DFT results

Q: What does PBEsol give for CaO2Zn (space group P-4m2, No. 115)?
A: The volume per atom is 13.0 Å³/atom.

Measurements on unstrained ZnSe (P63mc) find a volume of 22.39 Å³/atom (diffraction).
Q: What does PBEsol give for wurtzite zinc(II) selenide (uniaxial strain ε = -0.5% along [11-20])?
A: The volume per atom is 22.4 Å³/atom.

As measured, unstrained RbCdCl3 (Pnma) has a volume of 26.90 Å³/atom (diffraction).
Task: estimate the HSE06 result for rubidium cadmium chloride (space group P63/mmc, No. 194) ((10-10) biaxial strain, ε = -0.75%).
Answer: volume per atom 29.9 Å³/atom

Task: estimate the r2SCAN result for CuIrMg4 (space group I422, No. 97).
Answer: volume per atom 18.0 Å³/atom